C4H5ON2Br (P-1): theory against experiment

Volume
- experiment: 11.53 Å³/atom (293 K, diffraction)
- calculated, HSE06+D3(BJ): 11.16 Å³/atom
- calculated, LDA: 9.989 Å³/atom
- calculated, r2SCAN+rVV10: 10.66 Å³/atom
- calculated, PET-OMat-S+D3(BJ) (machine-learned potential): 10.86 Å³/atom
- calculated, HSE06+D3: 11.29 Å³/atom
- calculated, PET-MAD-S 1.6+D3(BJ) (machine-learned potential): 10.77 Å³/atom
- calculated, r2SCAN+D3(BJ): 10.88 Å³/atom
- calculated, rVV10: 10.79 Å³/atom
- calculated, r2SCAN+D4: 10.96 Å³/atom